Computed values

Q: What does DFT-LDA give for a Si_Ga center (site 2 of 3) in ordered In₀.₂₅Ga₀.₇₅Se (P3m1, #156) (on 1 of 12 sublattice sites) (remark: doubtful: it includes the strain energy of another functional's geometry)?
A: The substitution energy is 1.56 eV.

Q: What does revPBE give for the O₂Si(010) surface (Pna2₁, #33) (10.6 Å thick film)?
A: The ionization energy is 7.90 eV.
Measurements on O2Si (amorphous) find an ionisation energy of 9.4 eV.

Task: estimate the GGA-PBEsol result for a B_C center (next to 1 Si) in C₃PbSi₂ (P6₃mc, #186) (on 1 of 18 sublattice sites) (remark: doubtful).
Answer: net spin moment of the cell 0.207 μB and largest spin moment on one atom 0.032 μB

Q: What does GGA-PBEsol give for Ta4V (Fmmm)?
A: The density of states within about 0.2 eV of the Fermi level is 1.353 states/eV per atom.

Task: estimate the PET-OMAD-S (machine-learned potential) result for N₄Si₂Zr (Pm, #6).
Answer: volume 12.1 Å³/atom

Task: estimate the SCAN result for As₅In₆PbSr₃ (P31m, #157) (dopants on nearby sites) (remark: doubtful).
Answer: net spin moment of the cell 0.340 μB and largest spin moment on one atom 0.054 μB

Task: estimate the HSE06@PBE result for a 2D sheet of Hg₆O₇Si₂.
Answer: electron affinity 3.19 eV

Q: What does GGA-PBEsol give for Ag substituting for Hg (site 1 of 2) in CdHg4Te5 (F222) (1 in 12)?
A: The calculated gap between filled and empty levels is 0.000 eV.

Q: What does GGA-PBEsol give for a neutral Fe vacancy in GeFe2O4 (Fd-3m) (28-atom cell, from the pure elements) (remark: doubtful)?
A: The formation energy is -0.08 eV.

Task: estimate the GGA-PBEsol result for a Mg_Sn× center in C15b Cu₄MgSn (24-atom supercell, elemental reference states).
Answer: formation energy 0.25 eV

Task: estimate the PBE+D3(BJ) result for a 2D sheet of NbSe₂ (P6₃/mmc, #194) (4 layers thick).
Answer: work function 5.59 eV
Measurements on NbSe2 (P63/mmc) find a work function of 5.9 eV.

Task: estimate the GGA-PBEsol result for LaPd₂Sb₂ (P4/nmm, #129).
Answer: density of states within about 0.4 eV of the Fermi level 0.401 states/eV per atom

Q: What does PBEsol+D3(BJ) give for a C_N center (site 1 of 2) in β-N₄Si₃ (on 1 of 16 sublattice sites)?
A: The net spin moment of the cell is 1 μB and the largest spin moment on one atom is 0.374 μB.

Task: estimate the GGA-PBEsol result for the (110) surface of Co2PtNiAl4 (P4/mmm) (9.9 Å film).
Answer: mean distance to the nearest neighbour 2.447 Å, distance between the film's outermost nuclei 8.316 Å and shortest distance between two atoms 2.360 Å

Q: What does DFT-LDA give for a neutral Lu vacancy in Lu2CdS4 (Fd-3m) (28-atom cell, from the pure elements)?
A: The formation energy is 9.34 eV.

Q: What does PBE+D3(BJ) give for a 2D sheet of PtS₂Se₂Sn (C2/m, #12) (2 layers thick)?
A: The ionization energy is 5.33 eV.